DFT results

compound	symmetry	system	method	remark	result	measured
Ca₂PbSrTe₄	P2/m	neutral Sr self-interstitial, 32-atom cell	DFT-LDA	-	theoretical maximum bandgap in the neighbourhood of the Fermi energy 0.736 eV; theoretical E_LUMO − E_HOMO 0.736 eV	-
Hg₂Se₄TeZn₃	Cm	Al substituting for Hg (site 2 of 2), 1 in 6	HSE06 hybrid DFT	-	theoretical maximum bandgap in the neighbourhood of the Fermi energy 0.652 eV; theoretical E_LUMO − E_HOMO 0.000 eV	-
GaInMn₂O₆	R3	-	HSE06 hybrid DFT	doubtful	theoretical maximum bandgap in the neighbourhood of the Fermi energy 1.416 eV	-
Ca2YAgSe4	P2/m	P substituting for Se (next to 2 Ag, 3 Ca and 1 Y), 1 in 16	DD-PBE0	doubtful: the run may have ended in a false, metastable or unconverged electronic or spin state	theoretical maximum bandgap in the neighbourhood of the Fermi energy 1.152 eV; total magnetic moment per cell 0.500 μ_B; largest single-site spin moment (m_max) 0.094 μ_B	-
HfGeSi2O8	Immm	neutral O vacancy (next to 2 Si), 36-atom cell	MS2	-	theoretical maximum bandgap in the neighbourhood of the Fermi energy 1.116 eV; theoretical E_LUMO − E_HOMO 1.116 eV	-
vanadium oxydifluoride (VOF₂)	Pnn2	-	OFR2	-	theoretical maximum bandgap in the neighbourhood of the Fermi energy 2.196 eV; theoretical E_LUMO − E_HOMO 0.860 eV	-
Lu2Si2O7	C2/m	Cu substituting for Si, 1 in 6	HISS	-	theoretical maximum bandgap in the neighbourhood of the Fermi energy 4.049 eV; theoretical E_LUMO − E_HOMO 2.793 eV; total magnetic moment per cell 3 μ_B; largest single-site spin moment (m_max) 1.177 μ_B	undoped Lu2Si2O7 (C2/m): optical gap = 7.15 eV (10 K, exciton peak in synchrotron VUV luminescence excitation)
Cl₃FrTl	R3̄	Rb substituting for Fr, 1 in 6	PBE0-1/3	doubtful	theoretical maximum bandgap in the neighbourhood of the Fermi energy 3.579 eV	-